How well do first-principles methods describe rhombohedral BiI3?

Lattice constant a. Calculations give 7.663 Å with r2SCAN0, 7.411 Å with HSE06+D3, 7.583 Å with r2SCAN+D3(BJ), 7.576 Å with HSEsol, 7.656 Å with SCAN, 7.457 Å with revPBE+D3, 7.836 Å with PBE, 7.745 Å with PBE0, 7.701 Å with r²SCAN, 7.622 Å with rVV10, 7.749 Å with HSE06, 7.839 Å with BEEF-vdW, 7.408 Å with LDA and 7.573 Å with PBEsol. In the lab it is 7.522 Å (trigonal, D0_5 type) and 7.5 Å.

Electronic dielectric constant. Calculations give 6.01 with r²SCAN, 7.82 with r2SCAN shifted to the HSE06 gap+SOC, 6.9 with r2SCAN+rVV10 shifted to the HSE06 gap and 6.812 with PBE+D3(BJ). Experiment gives 7.1 (in the basal plane).

Formation energy. Calculations give -0.439 eV/atom with vdW-DF3-opt2, -0.821 eV/atom with LDA, -0.487 eV/atom with PBE, -0.445 eV/atom with rev-vdW-DF2, -0.446 eV/atom with optB86b-vdW, -0.493 eV/atom with BEEF-vdW, -0.787 eV/atom with PBE+D3(BJ), -0.535 eV/atom with r²SCAN, -0.473 eV/atom with HSE06+D3, -0.448 eV/atom with PBEsol, -0.827 eV/atom with PET-OMAD-S+D3(BJ) (machine-learned potential), -0.437 eV/atom with HSE06, corrected for spin-orbit coupling, -0.84 eV/atom with MACE-MPA-0+D3(BJ) (machine-learned potential) and -0.521 eV/atom with HSE06. In the lab it is -36 kcal/mol, or -0.39 eV/atom (formation enthalpy, AsI3 type, 298 K) and -150 kJ/mol, or -0.389 eV/atom (formation enthalpy, 298 K).

Density. Calculations give 5.27 g/cm³ with r²SCAN, 5.618 g/cm³ with r2SCAN+D3(BJ), 5.7 g/cm³ with r2SCAN+rVV10, 5.74 g/cm³ with optB86b-vdW, 5.54 g/cm³ with r2SCAN+D4, 5.806 g/cm³ with PBE+D3(BJ) and 6.08 g/cm³ with HSE06+D3. In the lab it is 5.7 g/cm³ (293 K).

Cohesive energy. Calculations give 2.24 eV/atom with r2SCAN+rVV10 and 2.05 eV/atom with r²SCAN. Experiment gives 1.62 eV per atom (heats of formation).